First-principles data

Q: What does vdW-DF-C09 give for lithium hexahydridoplatinate(IV) (Fm-3m) (uniaxially strained by +1% along [110])?
A: The energy difference ΔE with respect to the unstrained lattice is 0.145 meV/atom and the axial stress under uniaxial loading (tensile positive) is 0.570 GPa.

Q: What does DFT-HSE06 give for SrBi2HfO6 (R3)?
A: The cell volume per atom is 15.8 Å3/atom.

Q: What does DFT-PBEsol give for ordered Si0.3Ge0.7 (I-4m2)?
A: The cell volume per atom is 21.9 Å3/atom.

Q: What does DFT-HSE06 give for CaCuAsF (P4/nmm) (uniaxially strained by +1% along [100])?
A: The cell volume per atom is 16.7 Å3/atom.

Q: What does HSEsol give for zinc blende cadmium selenide (F-43m)?
A: The computed band gap is 1.42 eV.
Experimentally, it has a band gap of 1.7 eV (sphalerite, 300 K, direct).

Task: estimate the MACE-MPA-0 (machine-learned potential) result for PtNi2Ga (I-4m2).
Answer: C44 83.56 GPa, Poisson's ratio (Voigt–Reuss–Hill average) 0.355, polycrystalline longitudinal sound velocity 4.669 km s⁻¹, isotropic aggregate V_S 2.213 km s⁻¹ and θ_D from the mean sound velocity 316.9 K

Q: What does PET-OMAD-S (machine-learned potential) give for InB2P2Sb (P3m1)?
A: The C44 is 45.49 GPa, the Poisson's ratio (Voigt–Reuss–Hill average) is 0.274, the empirical-model Hv is 7.323 GPa, the polycrystalline longitudinal sound velocity is 5.596 km s⁻¹, the isotropic aggregate V_S is 3.124 km s⁻¹ and the θ_D from the mean sound velocity is 396.4 K.

Task: estimate the DD-RSH-CAM result for copper(I) dicyanamide (Cmcm).
Answer: computed band gap 4.60 eV

Q: What does DFT-PBEsol give for orthorhombic strontium molybdate(IV) ((001) in-plane biaxial strain of +0.8%)?
A: The computed band gap is 0.00 eV.

Task: estimate the DFT-PBEsol result for Cu3Ag3In2 (R-3m) ((10-10) in-plane biaxial strain of -1.5%).
Answer: mean in-plane stress σ_∥ (positive = tensile) -1.998 GPa

Task: estimate the r2SCAN+rVV10 result for HfAuGeSi (P4/nmm).
Answer: DOS near E_F (about ±0.2 eV) 0.392 states/eV per atom

Task: estimate the DFT-r2SCAN result for triclinic CuWO4 (P-1).
Answer: unit cell dimension a 4.691 Å, lattice parameter b 4.896 Å, unit-cell parameter c 5.875 Å, density ρ 7.743 g cm⁻³, average nearest-neighbor distance 1.854 Å and shortest center-to-vertex distance in the W coordination polyhedron 1.787 Å
In experiments on CuWO4 (P-1), a = 4.709, b = 5.845, c = 4.884 Å (triclinic cuproscheelite, powder x-ray diffraction, on the paper's own axes) and the density is 7.5 g/cm³ (298 K).

Q: What does HSEsol give for bismuth diselenide (C2/m)?
A: The computed band gap is 1.17 eV.

Q: What does r2SCAN+rVV10 give for NbPt4S6Se4 (P3m1)?
A: The DOS near E_F (about ±0.4 eV) is 0.200 states/eV per atom.

Q: What does DFT-r2SCAN give for In2Al5P3As4 (R3m) (under 2 GPa)?
A: The conduction-band effective mass is 0.33 m_e.

Task: estimate the rVV10 result for Y2CoIn8 (P4/mmm).
Answer: DOS near E_F (about ±0.4 eV) 0.441 states/eV per atom

Q: What does PET-OMat-S (machine-learned potential) give for Cd5SnS5Se (Pm)?
A: The lowest zone-center optical phonon frequency (negative if imaginary) is 37.58 cm-1.

Task: estimate the PET-OMat-S (machine-learned potential) result for Li2CaAsP (Cm).
Answer: isotropic aggregate V_S 3.180 km s⁻¹ and θ_D from the mean sound velocity 399.5 K

Task: estimate the BLYP result for VRe2 (Fd-3m) (remark: doubtful).
Answer: cell volume per atom 16.5 Å3/atom

Task: estimate the AM05 result for V2Pt3 (Immm) (+3% biaxial strain in (100), no Poisson relaxation).
Answer: computed band gap 0.00 eV

Task: estimate the DFT-PBEsol result for indium bismuthide (P-6m2) (uniaxially strained by -2% along [0001]).
Answer: cell volume per atom 28.5 Å3/atom
Experimentally, unstrained InBi (P4/nmm) has a volume of 29.88 Å³/atom (diffraction).

Q: What does BEEF-vdW give for CaCo5 (P6/mmm)?
A: The magnetic moment per atom is 1.31 μB per atom.

Task: estimate the DFT-r2SCAN result for TiWO5 (Amm2) (-3% biaxial strain in (010), no Poisson relaxation).
Answer: DOS near E_F (about ±0.2 eV) 0.077 states/eV per atom and mean in-plane stress σ_∥ (positive = tensile) -18.51 GPa

Q: What does DFT-PBEsol give for CuTaF6 (P42/mcm)?
A: The heat of formation is -2.60 eV/atom.